palladium selenide (Pd<sub>3</sub>Se<sub>2</sub>) in #63, (100) surface, 5.4 Å thick layer by SOGGA -> work function 4.83 eV
Sb2OS2 in C2/m by r2SCAN meta-GGA -> volume 22.8 Å³ per atom [experimental value: Sb2OS2 (P-1): volume = 21.36 Å³/atom (diffraction)]
rubidium lithium iridium hydride (Rb<sub>2</sub>LiIrH<sub>6</sub>) in #164 by WC -> computed smallest direct gap 3.421 eV
V<sub>4</sub>AuAsN<sub>2</sub>(11-20) in #187, 6.0 Å thick layer by r2SCAN meta-GGA -> mean distance to the nearest neighbour 2.093 Å, distance between the film's outermost nuclei 5.462 Å, shortest distance between two atoms 1.837 Å
rubidium silver niobium sulfide (Rb<sub>2</sub>AgNbS<sub>4</sub>) in #70, (100) surface, 5.8 Å thick layer by r2SCAN meta-GGA -> computed smallest direct gap 0.629 eV
chalcopyrite ZnGeAs<sub>2</sub>, Fe substitutional on Zn, 1/8 substitution by r2SCAN meta-GGA -> net spin moment of the cell 4 μB, largest spin moment on one atom 3.248 μB
B<sub>3</sub>N<sub>2</sub>As in #155 by GFN1-xTB (tight binding) (remark: doubtful: it relaxed to a cell whose proportions differ from the given one's by over 8%) -> bulk modulus 75 GPa
Hf4IrAs in P4/mcc, (101) surface, 4.2 Å film by PET-OMat-S (machine-learned potential) -> surface energy 1.59 J/m²